Simulation summary

1. GaBP$_{2}$ (P$\bar{4}$m2, tetragonal): PBEsol formation enthalpy -0.20 eV atom⁻¹
2. ZrWN (Imma): LDA formation enthalpy -0.95 eV atom⁻¹
3. cadmium aluminate (CdAl$_{2}$O$_{4}$) (Pnma, orthorhombic): r²SCAN+D3(BJ) formation enthalpy -2.72 eV atom⁻¹ [lab value: CdAl2O4 (Fd-3m): formation enthalpy -1917 kJ/mol, or -2.838 eV/atom (298 K, Kubaschewski's thermochemical tables)]
4. Cd3In3P3Se2S (Cm): PBEsol formation enthalpy -0.39 eV atom⁻¹
5. ZnInAlS4 (I-4): r2SCAN formation enthalpy -1.03 eV atom⁻¹
6. HfSi$_{2}$GeO$_{8}$ (Cmm2, orthorhombic): r2SCAN formation enthalpy -2.70 eV atom⁻¹
7. In-Sn compound InSn$_{7}$ (I$\bar{4}$2m, tetragonal): LDA formation enthalpy 0.06 eV atom⁻¹
8. In$_{3}$Al$_{2}$NP$_{4}$ (R3m, rhombohedral): PBEsol formation enthalpy -0.28 eV atom⁻¹
9. Mg3Ni5PdSb3 (Imm2): GAM formation enthalpy -0.31 eV atom⁻¹
10. MgHfN2 (R-3m): revTPSS formation enthalpy -1.54 eV atom⁻¹
11. lithium cadmium phosphide LiCdP (R$\bar{3}$m, rhombohedral): r2SCAN formation enthalpy -0.53 eV atom⁻¹
12. ordered Ba$_{0.5}$Sr$_{0.25}$Ca$_{0.25}$S (Cmmm, orthorhombic): SevenNet-l3i5 (machine-learned potential) formation enthalpy -2.05 eV atom⁻¹
13. Mg$_{2}$BN$_{2}$Cl (C2/c, monoclinic): LDA (remark: doubtful: it includes the strain energy of another functional's geometry) formation enthalpy -1.41 eV atom⁻¹
14. scandium tantalate (ScTaO$_{4}$) (I4$_{1}$md, tetragonal): SevenNet-0 (machine-learned potential) formation enthalpy -3.22 eV atom⁻¹
15. ScLiS2 (P3m1): PET-MAD-S 1.6 (machine-learned potential) formation enthalpy -2.03 eV atom⁻¹
16. Na3WO3F3 (R3): HSE06 formation enthalpy -2.56 eV atom⁻¹
17. Ti-Ru compound Ti$_{5}$Ru (P4/mmm, tetragonal): PET-OMat-S (machine-learned potential) formation enthalpy -0.22 eV atom⁻¹
18. Hf-Mo-Ni compound Hf$_{2}$MoNi (P4/mmm, tetragonal): MACE-MPA-0 (machine-learned potential) formation enthalpy -0.29 eV atom⁻¹
19. Mg$_{2}$SnPbPAs$_{3}$ (P1, triclinic): r²SCAN+rVV10 formation enthalpy -0.31 eV atom⁻¹
20. CuAu-ordered copper aluminum diselenide: LDA formation enthalpy -0.61 eV atom⁻¹
21. ordered Mg$_{0.2}$Cd$_{0.2}$Zn$_{0.6}$S (R3m, rhombohedral): HSE06 formation enthalpy -1.04 eV atom⁻¹
22. Mo-Ru-Ag compound Mo$_{6}$RuAg (Pm$\bar{3}$, cubic): r2SCAN formation enthalpy 0.26 eV atom⁻¹
23. tantalum molybdenum nitride TaMoN$_{2}$ (Pmma, orthorhombic): optB86b-vdW formation enthalpy -0.90 eV atom⁻¹
24. Li$_{3}$NbSeTe$_{3}$ (R3m, rhombohedral): PBEsol formation enthalpy -0.62 eV atom⁻¹
25. KNaZnO2 (C2/c): r2SCAN formation enthalpy -1.52 eV atom⁻¹
26. Pb3SiO8 (R-3): r2SCAN formation enthalpy -1.29 eV atom⁻¹
27. strontium metaniobate (SrNb$_{2}$O$_{6}$) (P$\bar{3}$1m, trigonal): PBEsol formation enthalpy -2.94 eV atom⁻¹
28. Ni6GaAs (P4/mmm): N12 formation enthalpy -0.40 eV atom⁻¹
29. K$_{2}$GeClBr$_{3}$ (Immm, orthorhombic): rev-vdW-DF2 formation enthalpy -1.53 eV atom⁻¹
30. Ni-Cu-In compound NiCuIn (Amm2, orthorhombic): r2SCAN formation enthalpy -0.04 eV atom⁻¹
31. gallium aluminum selenide Ga$_{2}$Al$_{3}$Se$_{8}$ (C2/m, monoclinic): MACE-MPA-0 (machine-learned potential) formation enthalpy -0.64 eV atom⁻¹
32. MoFe3 (I4/mmm): r2SCAN (remark: doubtful: it relaxed to a cell whose proportions differ from the given one's by over 8%) formation enthalpy 0.25 eV atom⁻¹